formula & symmetry & case & theory & remark & calculated direct band gap [eV] & observed \\
\hline
ordered InTe$_{0.5}$Se$_{0.5}$ & P-6m2, hexagonal & (0001) biaxial strain, ε = +1.5% & r2SCAN+D3(BJ) & doubtful: the gap is so narrow that the bands may be crossed or inverted & 0.145 & - \\
strontium calcium zinc nitride (SrCa$_3$Zn$_2$N$_4$) & Amm2, orthorhombic & - & PBE0@PBE & - & 2.483 & - \\
KTaO$_2$S & P4mm, tetragonal & - & PW91 & - & 2.332 & - \\
CuAu-ordered Ga$_{0.5}$Al$_{0.5}$N & - & - & GW (G0W0 from PBE) & - & 4.061 & - \\
HfZr3Se8 & P-3m1 & +1.6% biaxial strain in the (0001) plane, other dimensions held & HSE06+D3(BJ)-ATM & doubtful: the step to a band edge, which was taken from another method's bands, may not hold here & 0.932 & - \\
K$_2$SbNbO$_6$ & Pm, monoclinic & +3% shear deformation between [100] and [010] & PBE0@PBE & - & 4.014 & - \\
Cd$_5$ZnS$_3$Se$_3$ & P3m1, trigonal & - & DFT (r2SCAN) & - & 1.142 & - \\
sodium niobate & Amm2, orthorhombic & - & GW (G0W0 from PBE) & - & 4.327 & NaNbO3 (Pbcm): smallest direct gap = 4.45 eV (295 K, spectroscopic ellipsometry) \\
indium telluride (In$_7$Te$_{10}$) & R32, rhombohedral & (11-20)-plane biaxial strain: +2.4%, cell clamped out of plane & DFT-PBEsol & - & 0.910 & - \\
indium aluminum arsenide (InAl$_2$As$_3$) & Cmc2$_1$, orthorhombic & - & HSE06@PBE & - & 1.693 & - \\
ordered Hf$_{0.5}$Ti$_{0.5}$O$_2$ & I4$_1$md, tetragonal & (001) biaxial strain, ε = +2.25% & GW (G0W0 from PBE) & - & 4.083 & - \\
scandium copper indium oxide (ScCu$_2$InO$_4$) & P-3m1, trigonal & (0001) biaxial strain, ε = +2% & GW (G0W0 from PBE) & - & 2.128 & - \\